Q: What does HSE06 hybrid DFT give for ScPt2Ag in P4/mmm?
A: The softest optical mode frequency at q = 0 (negative if unstable) is 97.05 cm^-1.

Q: What does r2SCAN meta-GGA give for CoNiCu in I4mm?
A: The lattice parameter along the a axis is 2.470 Å, the lattice constant c is 10.72 Å, the density is 9.197 g/cm3 and the mean nearest-neighbor separation is 2.448 Å.

Task: estimate the HSE12s result for NbIrSn in F-43m.
Answer: computed E_g (direct) 1.862 eV

Q: What does r2SCAN meta-GGA give for Hf2N in Pnnm?
A: The volume is 15 A^3/atom.

Q: What does HSE06+D3(BJ) give for ZrSn2S4Se2 in P3m1 (ε_[11-20] = -1.5%, uniaxial) (remark: without LO-TO splitting)?
A: The ω_max(Γ) is 370 cm^-1.

Q: What does HSE06 hybrid DFT give for CaAlSnGe2 in Cm (remark: doubtful: the cell and its end members may not have kept one structure)?
A: The energy of mixing ΔE_mix (reference states: CaAl2Ge2 and CaSn2Ge2, both in space group P-3m1) is 72.43 meV per atom.

Q: What does OFR2 give for VIr2Zn in P4/mmm (+1% (001) biaxial strain)?
A: The volume is 14 A^3/atom.

Task: estimate the GGA-PBEsol result for ZrAuZn4 in P6/mmm.
Answer: volume 16 A^3/atom

Q: What does AM05+U give for Zn2SiO4 in I-42m?
A: The CBM effective mass is 0.38 m₀.

Task: estimate the DFT-LDA result for anticotunnite Li2O (remark: doubtful: it includes the strain energy of another functional's geometry).
Answer: formation energy per atom -2.0 eV per atom
When Li2O (Fm-3m) is measured, the formation enthalpy is -599 kJ/mol (298 K).

Q: What does GW (G0W0 from HSE06) give for HgZn3S3Te in P3m1?
A: The computed E_g (direct) is 1.078 eV.

Task: estimate the r2SCAN+SOC result for TiMoSi2C4 in P3m1 (under 16 GPa).
Answer: volume 11 A^3/atom

Q: What does r2SCAN meta-GGA give for Sc3AlN in Cmmm?
A: The density is 3.380 g/cm3, the mean nearest-neighbor separation is 2.359 Å, the lattice parameter along the a axis is 6.241 Å, the lattice constant b is 12.63 Å, the lattice constant c is 4.385 Å and the avg. NN distance at the N site (6 neighbors) is 2.198 Å.

Task: estimate the MACE-MPA-0+D3(BJ) (machine-learned potential) result for ordered In0.75Ga0.25Se in R3m.
Answer: softest optical mode frequency at q = 0 (negative if unstable) 17.80 cm^-1

Task: estimate the PET-OMat-S (machine-learned potential) result for CaInAl in P-62m.
Answer: arithmetic mean of the Voigt and Reuss shear moduli 20.62 GPa, Young's modulus (Voigt–Reuss–Hill average) 53.14 GPa, stiffness matrix element C11 69.26 GPa, stiffness matrix element C12 21.17 GPa, stiffness matrix element C13 36.76 GPa and stiffness matrix element C33 49.36 GPa

Q: What does r2SCAN meta-GGA give for Sr2MgIn3 in Cm?
A: The electron-phonon resistivity at 300 K is 39 μΩ cm.

Q: What does HSE06 hybrid DFT give for ordered Zr0.5Ti0.5O2 in C2 (-3% (001) biaxial strain)?
A: The computed E_g (direct) is 4.264 eV.
In experiments on unstrained Zr0.5Ti0.5O2 (alloy, Pbcn), the band gap is 3.65 eV (diffuse reflectance at room temperature).

Task: estimate the DFT-LDA result for Ca2PtNiN in P4/mmm.
Answer: density of states within about 0.4 eV of the Fermi energy 0.396 states/eV per atom

Task: estimate the r2SCAN meta-GGA result for Pb3ZnS3Se in P3m1.
Answer: formation energy per atom -0.6 eV per atom

Q: What does r2SCAN meta-GGA give for Ti2NbSi2 in P4/mbm (+3% strain along [110], no Poisson relaxation)?
A: The mean nearest-neighbor separation is 2.533 Å, the smallest first-neighbour distance of niobium is 2.664 Å and the longest Nb bond length in the first coordination shell is 2.708 Å.

Task: estimate the r2SCAN meta-GGA result for In6NP4As in R3 (remark: doubtful: the gap is so narrow that the bands may be crossed or inverted).
Answer: computed electronic band gap 0.1 eV

Task: estimate the r2SCAN meta-GGA result for SrLi2Al3 in P6/mmm.
Answer: density of states within about 0.2 eV of the Fermi energy 0.389 states/eV per atom

Task: estimate the HSE06 hybrid DFT result for PbTi2O5 in C2.
Answer: computed E_g (direct) 3.942 eV

Task: estimate the AM05 result for ZrPdAuSn in F-43m.
Answer: formation energy per atom -0.6 eV per atom

Task: estimate the HISS result for Sr4CoCuAg2N2 in I4/mmm.
Answer: softest optical mode frequency at q = 0 (negative if unstable) 25.54 cm^-1

Task: estimate the GGA-PBEsol result for ordered MgSe0.25Te0.75 in Pm.
Answer: computed electronic band gap 2.0 eV

Task: estimate the HSE06 hybrid DFT result for D022 TaNi3 in I4/mmm.
Answer: computed electronic band gap 0.0 eV

Q: What does r2SCAN meta-GGA give for HgBeZn2S2Se2 in P2 (+3% shear deformation between [001] and [010])?
A: The computed electronic band gap is 1.5 eV.

Task: estimate the GGA-PBEsol result for ordered Ge0.25Sn0.625Si0.125 in Cmm2.
Answer: formation energy per atom 0.2 eV per atom

Q: What does GGA-PBEsol give for titanite-type CaGe2O5 in C2/c (+1% biaxial strain in the (001) plane)?
A: The volume is 12 A^3/atom.
Experiment gives unstrained CaGe2O5 (P1) a volume of 11.28 Å³/atom (diffraction).

Q: What does HSE06 hybrid DFT give for CuF3 in P6322?
A: The volume is 11 A^3/atom.

Q: What does GGA-PBEsol give for InAl6N7 in R3m?
A: The direction-averaged hole mass m_h (harmonic mean) is 0.743 m₀, the arithmetic mean of the Voigt and Reuss shear moduli is 101.5 GPa, the Young's modulus (Voigt–Reuss–Hill average) is 257.9 GPa, the stiffness matrix element C11 is 353.8 GPa and the stiffness matrix element C12 is 113.6 GPa.